First-principles data

GaAl2N3 (Immm), under biaxial strain of +0.75% in the (010) plane
functional: GLLB-SC
computed minimum direct energy gap: 4.814 eV
expt.: GaAl2N3 (alloy, P63mc): band gap 4.87 eV (film, optical transmittance and reflectance)

R-Nb2O5 (C2/m)
functional: HSE
computed minimum direct energy gap: 4.540 eV
expt.: Nb2O5 (orthorhombic, Pbam): band gap 3.5 eV

WHfTiO6 (P1)
functional: r2SCANh
remark: doubtful
computed minimum direct energy gap: 1.746 eV

ordered Ga0.25Al0.75N (Pm)
functional: r2SCANh
computed minimum direct energy gap: 4.892 eV
expt.: Ga0.25Al0.75N (alloy, wurtzite, P63mc): band gap 5.25 eV (film, 300 K, deep-UV photoluminescence)

Rb3NbO4 (I4/mmm)
functional: HSE
computed minimum direct energy gap: 1.038 eV

BaSrS2O8 (R-3), at 5 GPa
functional: PBEsol0+SOC
computed minimum direct energy gap: 9.103 eV

zinc blende Si0.5Ge0.5
functional: DD-r2SCANH
computed minimum direct energy gap: 2.494 eV

MgSbSe2Br (C2/m)
functional: M06-SX
computed minimum direct energy gap: 2.630 eV

HfSnS4 (P-3m1), on the lattice of HfTiS4
functional: DD-RSH-CAM
computed minimum direct energy gap: 2.487 eV

pyrite-type GeN2 (Pa-3), at 5 GPa
functional: AM05
computed minimum direct energy gap: 3.229 eV

KRb3Pt2H4 (P-4m2)
functional: HLE17
computed minimum direct energy gap: 2.926 eV

TiSiC2 (P-4m2), at 6 GPa
functional: DFT-LDA
computed minimum direct energy gap: 0.289 eV

ordered SnCl1.5Br0.5 (Cmcm)
functional: rVV10
computed minimum direct energy gap: 2.568 eV

TlTeH (P-1)
functional: HSE
computed minimum direct energy gap: 0.694 eV

B2NP (Pmn2_1), uniaxial strain ∥ [010]: -2.25%
functional: GLLB-SC
computed minimum direct energy gap: 1.239 eV

zinc oxide (P3m1)
functional: r²SCAN
computed minimum direct energy gap: 1.164 eV
expt.: ZnO (hexagonal, P63mc): band gap 3.35 eV